Calculated properties

Crystal	Symmetry	Case	Method	Remark	Result	experimental value
ordered Sc$_{0.8}$In$_{0.2}$N	Immm	[001] axis strained uniaxially by +2.4%	PBEsol	-	hole mass (harmonic mean over directions) 0.455 m_e; energy relative to the unstrained cell 6.683 meV/atom; uniaxial stress, positive in tension 7.862 GPa	-
Cl$_5$Cs$_3$Ni	I4/mcm	-	PBE	-	magnetic moment 0.22 μB/atom	-
CoMn$_2$Ni	Pmmm	biaxially strained by -1% in the (001) plane	AM05	-	magnetic moment 0.00 μB/atom	-
Al$_2$GeO$_6$Zn	P$\bar{3}$m1	-	PBE+D3(BJ)	-	volume 10.7 Å³/atom	-
In2SeS	P-6m2	-	vdW-DF-C09	-	formation energy -0.59 eV/atom	-
CdInNiZr$_2$	Cmmm	-	PET-OMat-S (machine-learned potential)	-	shear modulus (Hill average) 44.49 GPa; Young's modulus (Hill average) 115.5 GPa; Poisson's ratio (Hill average) 0.298; longitudinal speed of sound in a polycrystal 4.456 km/s; transverse speed of sound in a polycrystal 2.392 km/s; elastic Debye temperature 292.9 K	-
CaO$_3$Sn	R3m	at p = 4 GPa	CHGNet 0.3.0 (machine-learned potential)	-	volume 13.3 Å³/atom	CaO3Sn (Pm-3m) at ambient pressure: volume 10.97 Å³/atom (diffraction)
cubic MgO$_2$	-	biaxially strained by +1% in the (110) plane	LDA	-	static dielectric constant 6.3	-
Al4Sb3As	P-43m	-	PBEsol	-	formation energy -0.18 eV/atom	-
Ba$_2$Cu$_3$LuO$_6$	P4/mmm	-	r2SCAN	-	lattice constant a 3.831 Å; lattice constant c 11.92 Å; density 6.988 g/cm³; mean distance to the nearest neighbour 2.070 Å; shortest distance from Cu to its first shell of neighbours 1.803 Å; longest distance from Cu to its first shell of neighbours 1.923 Å	a = 3.84, c = 11.841 Å (diffraction)
SrZnOsO4	I4mm	at 6 GPa	PBEsol	-	volume 12.3 Å³/atom	-
Br$_2$V	P$\bar{3}$m1	-	LDA (VWN)	not the ground state	largest spin moment on one atom 2.575 μB	-
MnNiTiV	P4mm	-	PBEsol	-	density 7.230 g/cm³; mean distance to the nearest neighbour 2.486 Å; lattice constant a 2.918 Å; lattice constant c 5.728 Å; mean distance from the Ni site to its 14 nearest neighbours 2.692 Å	-
Sn3Ge3Si2	Pmm2	+1% uniaxial strain along [010]	PBE+D3(BJ)	-	volume 27.0 Å³/atom	-
Co$_3$PtSi$_8$	Cmmm	at p = 4 GPa	PBEsol	-	calculated band gap 0.00 eV	-
CCrSiTi	R3m	[0001] axis strained uniaxially by -4.5%	r2SCAN	-	volume 11.7 Å³/atom	-
cubic NZr	-	-	AM05	-	bulk modulus 270 GPa	bulk modulus 248 GPa
AuMn$_3$Zn$_2$	Cmmm	uniaxial strain ∥ [001]: +1.6%, transverse dimensions constant	WC	-	density of states within about 0.2 eV of the Fermi level 0.854 states/eV per atom; spin polarisation near the Fermi level -59.00 %; largest spin moment on one atom 3.288 μB	-
Sr4Hf3O10	I4/mmm	-	PBEsol	-	hole mass (harmonic mean over directions) 1.374 m_e	-
MoS$_3$SeTi	P3m1	[11$\bar{2}$0] axis strained uniaxially by -0.5%	LDA	-	energy relative to the unstrained cell 0.222 meV/atom; uniaxial stress, positive in tension -0.700 GPa	-
Ge2BiSb3Te8	Cm	at 2 GPa	r2SCAN	-	lattice constant a 26.39 Å; lattice constant b 4.251 Å; lattice constant c 7.398 Å; density 6.995 g/cm³; mean distance to the nearest neighbour 2.922 Å; shortest distance from Sb to its first shell of neighbours 2.958 Å	-
Ba$_4$NbS$_8$Sb	C2/m	-	PBE	-	formation energy -1.47 eV/atom	-
L12 NiPt$_3$	-	-	rev-vdW-DF2	-	bulk modulus 249 GPa	-
BiIn$_2$Pd$_2$	P3m1	-	PET-OMat-S (machine-learned potential)	-	lowest optical phonon at the zone centre (negative if imaginary) 35.19 cm⁻¹	-
6H-CSi	P6$_3$mc	initially P63mc	PW91	doubtful: it includes the strain energy of another functional's geometry	formation energy -0.29 eV/atom	formation enthalpy -65.2 kJ/mol (6H, 298 K)
ordered HgSe$_{0.5}$Te$_{0.5}$	P3m1	-	PBEsol	-	formation energy -0.15 eV/atom	-
AsIn$_6$P$_5$	C222	-	GFN1-xTB (tight binding)	without LO-TO splitting	highest zone-center phonon 343 cm-1	-
gamma-N$_4$Si$_3$	Fd$\bar{3}$m	biaxially strained by +0.8% in the (001) plane	PBEsol	-	density 3.978 g/cm³; mean distance to the nearest neighbour 1.808 Å; shortest distance from N to its first shell of neighbours 1.782 Å; longest distance from N to its first shell of neighbours 1.891 Å; strain normal to the (001) plane -0.569 %	unstrained N4Si3 (γ, spinel, Fd-3m): density 4.03 g/cm³
GeSi$_7$Sn$_4$	Cm	[010] axis strained uniaxially by -2%	LDA	-	density of states within about 0.4 eV of the Fermi level 0.138 states/eV per atom; energy relative to the unstrained cell 2.737 meV/atom; uniaxial stress, positive in tension -1.712 GPa	-
Zn2Sc2O5	P63/mmc	-0.75% biaxial strain in the (11-20) plane	PBE	-	strain normal to the (11-20) plane 0.728 %	-
PbCdSTe	R3m	-	PBE	-	lattice constant a 4.270 Å; lattice constant c 21.02 Å; density 7.191 g/cm³; mean distance to the nearest neighbour 2.933 Å	-
ordered AlP$_{0.5}$Sb$_{0.5}$	R3m	biaxially strained by +0.5% in the (0001) plane	GW (G0W0@PBE)	-	calculated band gap 1.11 eV	-